Computed values

Task: estimate the MACE-MPA-0 (machine-learned potential) result for AlGe2TaO6 [Fm-3m, #225].
Answer: softest optical mode frequency at q = 0 (negative if unstable) -234.4 1/cm

Task: estimate the PBEsol+D3(BJ) result for trigonal tellurium (+2% (0001) biaxial strain, out-of-plane dimension fixed).
Answer: calculated band gap 0.00 eV
In the lab, unstrained Te (P3221) shows a band gap of 0.33 eV.